Calculated properties

| Formula | Symmetry | System | Functional | Remark | Volume [Å³/atom] | measured |
|---|---|---|---|---|---|---|
| Mg2Cd2Zn3O7 | R3m | +1.2% biaxial strain in the (0001) plane | SevenNet-0 (machine-learned potential) | - | 13.8 | - |
| kesterite Cu2ZnSnS4 | - | (001) plane strained biaxially by -1% | GGA-PBEsol | - | 19.4 | unstrained Cu2ZnSnS4 (I-4): volume = 20.02 Å³/atom (293 K, diffraction) |
| W4SSe7 | P3m1 | (0001) plane strained biaxially by +1.6% | rev-vdW-DF2 | - | 20.8 | - |
| 14H-SiC | - | (10-10) plane strained biaxially by +0.5% | r²SCAN | - | 10.4 | unstrained SiC (P3m1): volume = 10.35 Å³/atom (diffraction) |
| wurtzite BP | P6_3mc | - | PBE+D4 | - | 11.4 | BP (F-43m): volume = 11.68 Å³/atom (diffraction) |
| ZnWF6 | R-3 | - | PET-OMat-S (machine-learned potential) | - | 14.9 | - |
| NbW | Cmme | - | MACE-MPA-0 (machine-learned potential) | - | 17.1 | - |
| cubic SrHfO3 | - | P = 2 GPa | GGA-PBE | - | 14.0 | - |
| HfZrN2 | P4/nmm | (001) plane strained biaxially by +1% | SevenNet-0 (machine-learned potential) | - | 12.1 | - |
| TiSi6C7 | R3m | +0.75% strain applied along the [0001] axis | GFN1-xTB (tight binding) | - | 11.3 | - |
| Ga3PAs2 | P3m1 | P3m1 atomic arrangement with 17% mixed pairs | GGA-PBE | - | 22.7 | - |
| Se | Pbam | - | PBE+D3(BJ) | - | 22.0 | Se (P21/c): volume = 28.47 Å³/atom (173 K, diffraction) |
| Hf2VRh | P4/mmm | P4/mmm atomic arrangement with 67% mixed pairs | MACE-MPA-0 (machine-learned potential) | - | 17.6 | - |
| YSc4N5 | C2/m | (001) plane strained biaxially by -1% | GGA-PBEsol | - | 11.6 | - |
| WMo3S8 | Imm2 | -1% biaxial strain in the (010) plane | GFN1-xTB (tight binding) | doubtful: it relaxed to a cell whose proportions differ from the given one's by over 8% | 17.3 | - |
| MgZnTe2 | P3m1 | - | PBE+D3(BJ) | - | 30.5 | - |